DFT results

With PET-OMAD-S (machine-learned potential), we obtain for Pb3S2Se [I4/mmm] (+1.5% [001] uniaxial strain) a volume per atom of 27.0 Å3/atom.
With r2SCAN+rVV10, we obtain for WMoN2 [Imm2] (+1% [100] uniaxial strain) a calculated band gap of 0.00 eV.
With HSE06+D3(BJ), we obtain for a two-dimensional crystal of Bi2Te3 a calculated band gap of 1.61 eV.
With PBE+D3(BJ), we obtain for ZrTiSn2S8 [P2/m] (constrained to the ZrTiSn2Se8 lattice) an average nearest-neighbour interatomic distance of 2.545 Å and an average distance from the S site to its 3 nearest neighbors of 2.585 Å.
Calculations on AlInN2 [P2/m] (P2/m ordered phase, 56% dissimilar pairs) with PBEsol+D3 yield a calculated band gap of 1.67 eV. Experimentally, Al0.5In0.5N (alloy, wurtzite, P63mc) has an optical gap of 2.56 eV (film, sputtered on sapphire, degenerate n-type 10^20-10^21 cm-3, Burstein-Moss shifted).
With r²SCAN, we obtain for Bi2Sr2CaCu2O8 [I4/mmm] (external pressure of 4.5 GPa) (remark: doubtful) a DOS within ~0.4 eV of E_F of 0.155 states/eV per atom.
With MACE-MPA-0 (machine-learned potential), we obtain for rutile GeO2 ((110) biaxial strain, ε = +1.5%) a volume per atom of 10.0 Å3/atom. Measurements on unstrained GeO2 (P42/mnm) find a volume of 9.26 Å³/atom (diffraction).
Calculations on Ta2WC3 [P-3m1] with r²SCAN (remark: doubtful: it includes the strain energy of another functional's geometry) yield an E_form of -0.41 eV atom⁻¹.
With DFT-LDA, we obtain for L10 AuCu a DOS within ~0.2 eV of E_F of 0.267 states/eV per atom.
With GGA-PBEsol, we obtain for GaScO3 [Cm] ([001]–[010] shear strain: +5.4%) (remark: doubtful) a hole effective mass (harmonic mean over directions) of 1.971 m_0.
With PBE+D3(BJ), we obtain for MgF2 [R-3m] an elastic tensor component C33 of 32.33 GPa, an elastic tensor component C44 of 23.95 GPa and a ν_H of 0.219. In experiments on MgF2 (P42/mnm), the Poisson's ratio is 0.27 (polycrystal, hot pressed).
With r2SCAN+rVV10, we obtain for SnSe [P6_3/mmc] (remark: doubtful: it includes the strain energy of another functional's geometry) an energy relative to the Pnma phase of 102.2 meV/atom.